Crystal  Symmetry  expt.  Theory  Remark  V/N [Å³/atom]
NbMo2C3  P-62c  -  GGA-PBEsol  -  10.5
BaHfF6  Cmme  -  PET-MAD-S 1.6 (machine-learned potential)  -  14.8
TaW2B4  Immm  -  r²SCAN  -  9.8
RhCo3  P63/mmc  -  r²SCAN  -  11.6
CoIrPt4Al8  C2/m  -  MACE-MPA-0 (machine-learned potential)  -  15.2
CaRh2GaSi  I4mm  -  r²SCAN+D3(BJ)  -  17.1
Lu2ScHfN4  Cmmm  -  PET-OMat-S (machine-learned potential)  -  12.5
TaNbN  P-3m1  -  GGA-PBEsol  -  13.3
BiTeS2O  P4/nmm  -  r²SCAN  -  20.9
IrPtSn4  P4/mmm  -  r²SCAN  -  22.0
HfRhCuZn  F222  -  GGA-PBEsol  -  14.7
Ni5Al3  Pbam  -  r²SCAN  -  11.3
Mg4CdHgZn2Se8  Pm  -  GGA-PBEsol  -  25.8
Hf3Ni4Ge2Si2  Immm  -  GGA-PBEsol  -  14.1
Sc2IrRhPt2Zn2  P-4m2  -  PET-OMat-S (machine-learned potential)  -  15.6
sulphur  P3221  S (Fddd): volume = 26.15 Å³/atom (293 K, diffraction)  rVV10  doubtful: it relaxed to a cell whose proportions differ from the given one's by over 8%  24.2
TaVIrCo2  Cmmm  -  r²SCAN  -  13.0
B5N4P  I-4m2  -  r²SCAN  -  6.9
Zr2SiAsTe2  P-4m2  -  r²SCAN+D3(BJ)  -  23.0
Ni4ZnAl  C2/m  -  GGA-PBEsol  -  11.2
LiSr4Ta3O12  Im-3m  -  GGA-PBEsol  -  12.8
Ag2In3  C2/m  -  r²SCAN  -  21.6
Hf2NiSi2  P4/mbm  -  GGA-PBEsol  -  15.3
Sr4PbSe5  I4/m  -  r²SCAN+rVV10  -  30.1